Calculated properties

[BLYP] PtAg5, film with its surfaces parallel to the (10-10) planes, ~13 Å thick ({11-20} of the parent hexagonal lattice): work function = 3.88 eV
[DFT-PBEsol] K2PtCl6-type Rb2HfCl6(111) slab, slab thickness = 17.5 Å: electron affinity = 2.78 eV
[DFT-HSE06] PdSeO3 (C2/m), atomically thin sheet, 1 layer thick: calculated band gap = 1.89 eV [observed: PdSeO3 (P21/m): optical gap = 2.71 eV (nanostructure, 2 layers, UV-vis absorption)]
[PET-MAD-S 1.6 (machine-learned potential)] ordered Sr0.5Ca0.5IrSi (P4mm), neutral Ir vacancy (VIr), supercell size: 24 atoms, reference: pure elements: formation energy = 2.47 eV
[DFT (LDA)] Sc3NiCu2(010) slab (Cmmm), slab thickness = 13.4 Å (remark: doubtful: it includes the strain energy of another functional's geometry): surface energy = 1.49 J/m2
[DFT (LDA)] ScAuAl (P-62c), Au-site Ag (AgAu) (next to 6 Al and 3 Sc), 1/12 substitution (remark: doubtful: it includes the strain energy of another functional's geometry): substitution energy = 1.13 eV
[DFT-PBEsol] ordered In0.4Ga0.6As0.4Sb0.6(100) slab (Imm2), slab thickness = 8.6 Å: electron affinity = 4.16 eV
[vdW-DF-cx] RbHI2 (I4/mcm): bulk modulus = 10 GPa
[HSE12s] Mo4BSi(110) slab (P4/mcc), slab thickness = 8.1 Å: density of states within about 0.2 eV of the Fermi level = 0.575 states/eV per atom
[DFT (LDA)] ZrSi2 (C2/c), Si-site Sb (SbSi) (next to 2 Si and 6 Zr), 1/20 substitution: density of states within about 0.4 eV of the Fermi level = 0.319 states/eV per atom
[r2SCAN-L] Sn2Si5 (C2/m): electron effective mass = 0.33 m_e
[DFT-r2SCAN] CoCuSn2 (P-6m2): density of states within about 0.4 eV of the Fermi level = 0.669 states/eV per atom
[PET-OMat-S (machine-learned potential)] ordered ScAs0.5Sb0.5 (P4/mmm) (remark: without LO-TO splitting): highest zone-center phonon = 255 cm-1
[DFT-r2SCAN] SrLa2AlO (P2/m), O-site B (BO), 1/6 substitution: lattice constant a = 5.130 Å, lattice constant b = 5.140 Å, lattice constant c = 5.134 Å, mean distance from the doped site to its 6 nearest neighbours = 2.593 Å, change in volume per atom = 3.858 %
[DFT-PBEsol] ordered InCl0.6I0.4(010) slab (C2/m), slab thickness = 9.5 Å: ionization potential = 4.91 eV
[DFT-r2SCAN] BaLaNiBiO6 (Cm): lattice constant a = 9.898 Å, lattice constant b = 5.752 Å, lattice constant c = 5.827 Å
[DFT-HSE06] Ge3Si5 (I-42m), neutral Si vacancy (next to 3 Ge and 1 Si), 64-atom cell (remark: doubtful): net spin moment of the cell = 2 μB
[DFT-r2SCAN] TiO (Pm), S substituting for O (site 1 of 9), 1 in 18: lattice constant a = 7.752 Å, lattice constant b = 2.878 Å, lattice constant c = 8.806 Å, mean distance from the doped site to its 5 nearest neighbours = 2.251 Å, change in volume per atom = 3.245 %
[DFT-HSE06] Ca2CuGe2 (C2/m): density of states within about 0.4 eV of the Fermi level = 0.271 states/eV per atom
[DFT-r2SCAN] CoCu6Al (R-3m): magnetic moment = 0.24 μB/atom
[optB88-vdW] GeSi6C6Sn (Cm), neutral Si vacancy (site 5 of 6), 28-atom cell, from the pure elements (remark: doubtful: it includes the strain energy of another functional's geometry): formation energy = 0.27 eV
[DFT-HSE06] Ru3CuAl2 (P-3m1), (11-20) surface, 8.4 Å film (remark: doubtful: it includes the strain energy of another functional's geometry): surface energy = 2.28 J/m2
[BEEF-vdW] ScZnIn (P63mc), (11-20) surface, 4.5 Å film (remark: doubtful: it includes the strain energy of another functional's geometry): surface energy = 0.98 J/m2
[DFT-r2SCAN] BaSr3Pt8Ge2Sb6 (Fmm2) (remark: doubtful: the cell and its end members may not have kept one structure): energy of mixing from Ba2Pt4GeSb3 and Sr2Pt4GeSb3 in the P-4m2 structure = 0.422 meV/atom
[DFT-r2SCAN] TaSn3S6Se2, neutral Sn vacancy (VSn) (next to 6 S) in a sheet, 36-atom supercell: height between the outermost atoms = 3.117 Å, mean outward shift of the defect site's first shell of neighbours = 0.086 Å, largest shift of a host atom = 0.275 Å
[PBEsol+SOC] HoRu2Ge2 (I4/mmm): density of states within about 0.2 eV of the Fermi level = 1.192 states/eV per atom, largest spin moment on one atom = 3.459 μB, largest orbital moment on one atom, in size = 3.636 μB [observed: ordered moment = 6.6 μB (for Ho)]
[r2SCAN+SOC] Sc2Sb(101) slab (P4/nmm), slab thickness = 3.7 Å: density of states within about 0.2 eV of the Fermi level = 1.739 states/eV per atom
[DFT-HSE06] Ru6GeSi5 (Pmmm), Co substituting for Ru (14-fold site), 1 in 12: density of states within about 0.4 eV of the Fermi level = 0.164 states/eV per atom
[rev-vdW-DF2] VS2 (Cmce), atomically thin sheet, 1 layer thick: density of states within about 0.2 eV of the Fermi level = 0.500 states/eV per atom, spin polarisation near the Fermi level = -25.03 %, largest spin moment on one atom = 0.794 μB
[DFT-PBEsol] PdPt3Te3Se5 (R3): calculated band gap = 0.00 eV
[PET-OMat-S+D3(BJ) (machine-learned potential)] ordered NbAs0.5P0.5 (P1), neutral P antisite on the Nb site (PNb) (site 1 of 4), supercell size: 24 atoms, reference: pure elements: formation energy = 3.24 eV
[WC] YRh2Zn3 (P6/mmm), Zn-site Li (LiZn), 1/18 substitution: density of states within about 0.4 eV of the Fermi level = 0.663 states/eV per atom